First-principles data

| Formula | Space group | Theory | Result | lab value |
|---|---|---|---|---|
| Ga2CdGeAs4 | #31 | HSE | computed least direct gap 0.97 eV | - |
| SnScSe3 | #162 | HSE | computed least direct gap 1.10 eV | - |
| TiHfPb2O6 | #146 | HSE | computed least direct gap 4.00 eV; computed band gap with spin-orbit coupling 3.25 eV | - |
| Rb2LiTaO4 | Cmc21 | r²SCANh | computed least direct gap 5.33 eV; density 4.76 g/cm³ | - |
| Ta2SnO6 | #162 | HSE | computed least direct gap 3.26 eV | - |
| Cs2Si2Te5 | P213 | HSE | computed least direct gap 2.20 eV | - |
| GaInS2 | #31 | HSE | computed least direct gap 2.74 eV | - |
| Nb3La3Sr2O14 | #5 | HSE | computed least direct gap 4.68 eV | - |
| aluminum antimonate | #65 | HSE | computed least direct gap 3.82 eV; computed band gap with spin-orbit coupling 3.82 eV | - |
| tellurium dioxide | #46 | HSE | computed least direct gap 4.12 eV; computed band gap with spin-orbit coupling 3.87 eV; density 5.09 g/cm³; energy above competing phases 42 meV/atom | TeO2 (alpha-TeO2 (paratellurite), P41212): smallest direct gap 3.79 eV (powder, diffuse reflectance spectroscopy); TeO2 (amorphous): optical gap 3.37 eV; TeO2 (paratellurite, P41212): density 5.99 g/cm³ (298 K) |
| MoB2S4 | P3m1 | HSE | computed least direct gap 2.46 eV; computed band gap with spin-orbit coupling 1.89 eV | - |
| IrMnP8 | #15 | GGA-PBEsol | computed least direct gap 0.51 eV | - |
| B6N | R-3m | r²SCAN | computed least direct gap 0.44 eV | - |
| magnesium bismuthate | #60 | HSE | computed least direct gap 1.21 eV; computed band gap with spin-orbit coupling 1.25 eV | Bi2MgO6 (P42/mnm): optical gap 1.8 eV (at an unstated temperature, on a degenerate n-type polycrystal); Bi2MgO6 (trirutile, P42/mnm): band gap 1.61 eV |
| Au3Y3Sb4 | #220 | HSE | computed least direct gap 1.10 eV | - |
| SnHgK2 | #63 | r²SCAN | computed least direct gap 0.42 eV | - |
| Hf3YN5 | #63 | HSE | computed least direct gap 1.50 eV | - |
| Au2SiO3 | #63 | HSE | computed least direct gap 2.39 eV; density 6.58 g/cm³; energy above competing phases 189 meV/atom | - |
| Nb3Al5O12 | #63 | HSE | computed least direct gap 2.10 eV; computed band gap with spin-orbit coupling 1.97 eV | - |
| ZnMgO2 | #115 | HSE | computed least direct gap 3.67 eV; density 4.25 g/cm³; energy above competing phases 60 meV/atom | ZnMgO2 (alloy, P63mc): band gap 4.5 eV (film) |
| Cd2BaSb2 | #164 | r²SCAN | computed least direct gap 0.25 eV | - |
| ScSbO4 | I41md | HSE | computed least direct gap 3.03 eV | - |
| Gd2Hf2O7 | Fd-3m | HSE | computed least direct gap 5.04 eV; computed band gap with spin-orbit coupling 4.97 eV | - |
| rhombohedral LaOF | R-3m | HSE | computed least direct gap 5.85 eV | - |
| HgCu2SiTe3Se | #8 | HSE | computed least direct gap 0.81 eV | - |
| Ru2MgO8 | #1 | HSE | computed least direct gap 0.64 eV | - |
| ZrCaN2 | #166 | r²SCAN | computed least direct gap 1.47 eV | - |
| ZnCu2BSe3Br | #31 | HSE | computed least direct gap 1.84 eV; density 5.19 g/cm³; energy above competing phases 59 meV/atom | - |
| VCsN2 | #64 | HSE | computed least direct gap 2.03 eV | - |
| PdF2-type cobalt(II) fluoride | - | HSE | computed least direct gap 5.02 eV | - |
| tin selenide | #164 | HSE | computed least direct gap 1.52 eV; density 4.81 g/cm³ | SnSe (Pnma): smallest direct gap 1.3 eV (bulk), density 6.179 g/cm³ (273 K) |
| Ga2Cd2TlKRb4Se8 | #7 | HSE | computed least direct gap 2.64 eV; density 4.42 g/cm³; energy above competing phases 1 meV/atom | - |